First-principles data

| Crystal | Space group | Case | Functional | Remark | Result | experimental value |
|---|---|---|---|---|---|---|
| Au2AlSn | P-6m2 | -2.25% uniaxial strain along [0001] | SCAN | - | atomic volume 19.9 Å^3/atom | - |
| L10 NiFe | P4/mmm | -0.75% uniaxial strain along [001] | revPBE | - | magnetic moment 1.64 μB per atom | unstrained Fe0.5Ni0.5 (alloy, Fm-3m): saturation moment per atom = 1.65 μB (magnetisation) |
| ZnAl2Se4 | - | sheet, on the lattice of ZnAl2S4 | GGA-PBEsol | - | E_vac − E_CBM 3.60 eV | - |
| CuBiS2 | P3m1 | at 6 GPa | LDA | - | DOS within ~0.2 eV of EF 0.534 states/eV per atom; average band velocity magnitude at EF 4.505 10⁵ m/s | - |
| 2H-tungsten diselenide | - | +0.5% biaxial strain in the (0001) plane | GW (G0W0 from LDA) | doubtful | calculated minimum vertical band gap 2.008 eV | WSe2 (P63/mmc): smallest direct gap = 1.69 eV (as the energy of the A exciton, extrapolated to 0 K, by reflectance contrast spectroscopy, on a flake 20 nm thick) |
| Ti2Rh | I4/mcm | - | PET-MAD-S 1.6 (machine-learned potential) | - | formation energy -0.51 eV atom⁻¹ | - |
| YGaAl4N6 | Cm | +4.5% biaxial strain in the (100) plane, other dimensions held | GGA-PBEsol | - | average electron effective mass 0.22 m_0 | - |
| PbCdS2O6 | Pm | - | GGA-PBEsol | - | mass per unit volume 5.919 g cm⁻³; mean nearest-neighbour distance 1.731 Å; a-axis lattice constant 4.363 Å; b-axis lattice constant 5.235 Å; c-axis lattice parameter 6.210 Å; angle β between the conventional lattice vectors a and c 108.4 degrees | - |
| SnGe2O6 | C222 | - | rigid-ion Morse (force field) | without LO-TO splitting | highest-frequency Γ mode without LO–TO splitting 1036 cm⁻¹ | - |
| In3Al2As4P | R3m | - | PBE+D3 | - | calculated band gap 0.31 eV | - |
| Hg4ZnTe5 | R3m | - | BLYP | - | formation energy -0.31 eV atom⁻¹ | - |
| Sc6GaN7 | Immm | -0.5% biaxial strain in the (100) plane | GGA-PBEsol | - | strain-induced change in total energy 0.920 meV/atom; average in-plane stress (tensile positive) -2.457 GPa | - |
| Ge2SbScSe5 | - | 2D form, -1% biaxial strain in its plane | HSE | - | calculated band gap 0.96 eV | - |
| InGa3Al2N6 | Cm | +2% uniaxial strain along [010], other dimensions held | HSE06@PBE | - | calculated minimum vertical band gap 2.962 eV | - |
| In2Mn2N3Cl3 | P-6m2 | on the lattice of Y2Mn2N3Cl3 | HSE | - | calculated band gap 0.00 eV | - |
| W3MoO12 | I4mm | at 3 GPa | RPBE | doubtful: the gap is so narrow that the bands may be inverted | average electron effective mass 0.23 m_0 | - |
| L12-ordered Fe3Pt | - | - | GGA-PBEsol | - | elastic tensor component C44 105.2 GPa; maximum atom-resolved spin moment 2.522 μB; Poisson's ratio νH in the Hill approximation 0.348; isotropic aggregate VP 4.671 km s⁻¹; polycrystalline shear wave velocity 2.256 km s⁻¹; Debye temperature ΘD from the average sound velocity 326.8 K | ordered moment = 2.7 μB (for Fe) |
| SnSTe | - | 2D form, on the lattice of MoSTe | LDA | - | DOS within ~0.2 eV of EF 0.945 states/eV per atom | - |
| A15 V3Pd | - | - | LDA | - | atomic volume 13.1 Å^3/atom | volume = 14.07 Å³/atom (diffraction) |
| InGa5P2As4 | Pm | - | GGA-PBEsol | - | formation energy -0.30 eV atom⁻¹ | - |
| Ca2ZrSnO6 | I4/m | - | optB88-vdW | - | average electron effective mass 0.57 m_0 | - |
| HfZr2TiO8 | Pmm2 | at 2.5 GPa | LDA | - | a-axis lattice constant 3.484 Å; b-axis lattice constant 6.968 Å; c-axis lattice parameter 5.064 Å; mass per unit volume 7.252 g cm⁻³; mean nearest-neighbour distance 1.983 Å; distance from zirconium to the closest atom in its first coordination shell 1.981 Å | - |
| Al2AsSb | P-4m2 | +3% biaxial strain in the (001) plane | GGA-PBEsol | - | average electron effective mass 0.11 m_0 | - |
| WRhCo2 | P4/mmm | - | GGA-PBE | - | mass per unit volume 13.33 g cm⁻³; mean nearest-neighbour distance 2.601 Å; a-axis lattice constant 3.726 Å; c-axis lattice parameter 3.632 Å; average nearest-neighbor distance at the 12-coordinate W site 2.612 Å | - |